DFT results

[PBEsol] LaZnHfAs3 [P21/m]: calculated bandgap = 0.0 eV
[DD-PBE0] silver aluminium oxide [P6_3/mmc]: calculated bandgap = 2.9 eV; vs experiment: AgAlO2 (orthorhombic β, Pna21): band gap 2.95 eV
[N12-SX] β-trisilicon tetranitride: calculated bandgap = 6.1 eV; vs experiment: Si3N4 (amorphous): band gap 5.0 eV (approximate value)
[HSE06] Pd3Pt [Pmm2] (remark: doubtful): calculated bandgap = 0.0 eV
[HISS+SOC] CuPt2Zn [Pmmm]: calculated bandgap = 0.0 eV
[r²SCAN0] AgAs2CuSr2 [P-6m2]: calculated bandgap = 1.5 eV
[LDA+SOC] SrPdSb [P-6m2]: calculated bandgap = 0.0 eV
[HSEsol] CrB-type tantalum monoboride: calculated bandgap = 0.0 eV; vs experiment: band gap 0 eV (a metal, no gap)
[HSE06] K2BiF6 [P-3m1]: calculated bandgap = 0.0 eV
[PBEsol0] HfO8SiTi2 [Cmm2], under an applied pressure of 4.5 GPa: calculated bandgap = 4.1 eV
[DD-r²SCANH] Li2PbGeS3Se [Cm]: calculated bandgap = 3.2 eV
[PBEsol] KNaRbSb [P6_3mc]: calculated bandgap = 0.4 eV
[HSE06+D3] N2O2Pt [R-3m], +1.5% isotropic strain within the (0001) plane: calculated bandgap = 3.2 eV
[HSE06] AlIn3P4 [Cm]: calculated bandgap = 2.0 eV; vs experiment: AlIn3P4 (alloy, P63mc): band gap 2.05 eV (nanostructure, 300 K, cathodoluminescence)
[HISS+SOC] AgAu2Al [P63/mmc]: calculated bandgap = 0.0 eV
[LDA (VWN)] Ag4CaLa [Imm2]: calculated bandgap = 0.0 eV
[r2SCAN] Ba2GaNbO6 [Fm-3m]: calculated bandgap = 3.7 eV
[HSEsol+SOC] InAl4SbAs4 [R3m], -0.5% biaxial strain in the (11-20) plane: calculated bandgap = 1.1 eV
[HSE06] CoSiTa4 [I422], +1.6% uniaxial deformation along [110]: calculated bandgap = 0.0 eV
[HSE06] ordered Mg0.75Zn0.25O [Pmmm], +2.4% isotropic strain within the (001) plane: calculated bandgap = 4.6 eV
[HSE06] Cd8OS7 [P3m1]: calculated bandgap = 1.8 eV
[HISS] Cu2Ga3NiZr3 [P-62m]: calculated bandgap = 0.0 eV
[HISS+SOC] Au6In [P4/mmm]: calculated bandgap = 0.0 eV
[PBEsol] ordered Sc0.25Ga0.25Al0.5N [Cmmm]: calculated bandgap = 2.1 eV